Calculated properties

When orthorhombic Mg<sub>2</sub>TiO<sub>4</sub> (#74) (P = 16 GPa) is calculated with HSE06, the V/N is 10 A^3/atom.

We ran MACE-MPA-0 (machine-learned potential) on Ti2TaAlIr4Pt8 (Fmm2) and found that its wavenumber of the lowest-lying optical phonon at the Brillouin zone centre (negative if imaginary) is 68.76 cm-1.

We ran GLLB-SC on rhombohedral ordered GaTe<sub>0.25</sub>Se<sub>0.75</sub> (#160) and found that its hole conductivity effective mass (directional harmonic mean) is 0.364 m_e.

When hexagonal Hf<sub>4</sub>PbC<sub>2</sub>As (#187) is calculated with WC, the average DOS within approximately ±0.2 eV of the Fermi level is 0.274 states/eV per atom.

We ran PBEsol on Zn3Hg5Se4Te4 (Cm) and found that its formation energy per atom is -0.3 eV per atom.

When monoclinic Cs<sub>2</sub>BaZn<sub>2</sub>Te<sub>4</sub> (#12) is calculated with BEEF-vdW, the G<sub>Hill</sub> is 9.12 GPa, the VRH Young's modulus is 22.77 GPa, the Poisson's ratio (Hill) is 0.248, the longitudinal wave velocity of the polycrystalline aggregate is 2.429 km s⁻¹ and the S-wave velocity of the polycrystalline material is 1.406 km s⁻¹.

We ran r²SCAN on orthorhombic Pd<sub>3</sub>Au (#65) and found that its average DOS within approximately ±0.2 eV of the Fermi level is 1.418 states/eV per atom and its Fermi-surface average of v<sub>F</sub> is 2.760 10⁵ m/s.

When HfZrIr2Co2In2 (P-4m2) (-0.8% biaxial strain in the (001) plane) is calculated with HSE06, the average DOS within approximately ±0.2 eV of the Fermi level is 0.250 states/eV per atom, the spin polarization around the Fermi energy is 86.61 % and the maximum local spin moment is 1.625 Bohr magnetons.

We ran HSE06 on monoclinic Rb<sub>2</sub>SnCl<sub>4</sub> (#12) (remark: doubtful: it relaxed to a cell whose proportions differ from the given one's by over 8%) and found that its V/N is 34 A^3/atom.

We ran r2SCAN0 on tetragonal ordered LiAl<sub>0.5</sub>Ga<sub>0.5</sub>Se<sub>2</sub> (#82) and found that its computed E<sub>gap</sub> is 4.6 eV.

When hexagonal ordered NaZnGe<sub>0.5</sub>Sn<sub>0.5</sub> (#187) is calculated with PBEsol, the formation energy per atom is 0.0 eV per atom.

We ran vdW-DF3-opt2 on rhombohedral Pb<sub>2</sub>S<sub>3</sub> (#148) (remark: doubtful: the gap is so narrow that the bands may be crossed or inverted) and found that its computed E<sub>gap</sub> is 0.1 eV.

We ran r²SCAN on ramsdellite TiO2 (Pnma) (-1.5% uniaxial strain along [010]) and found that its hole conductivity effective mass (directional harmonic mean) is 1.952 m_e, its energy relative to the unstrained structure is 2.933 meV atom⁻¹ and its uniaxial stress (tension positive) is -5.586 GPa. Measurements on unstrained TiO2 (anatase, I41/amd) find a hole mass of 0.8 m_e (298 K).

When orthorhombic ZnInPO (#26) (ε_[100] = -2.25%, uniaxial) is calculated with WC, the average DOS within approximately ±0.2 eV of the Fermi level is 0.096 states/eV per atom.

We ran r2SCAN+rVV10 on orthorhombic SnSe (#62) (ε_[001] = -0.75%, uniaxial) and found that its V/N is 27 A^3/atom. Experiment gives unstrained SnSe (Fm-3m) a volume of 27.27 Å³/atom (diffraction).

We ran PET-OMAD-S (machine-learned potential) on In5SbAlN7 (R3m) and found that its formation energy per atom is 0.1 eV per atom.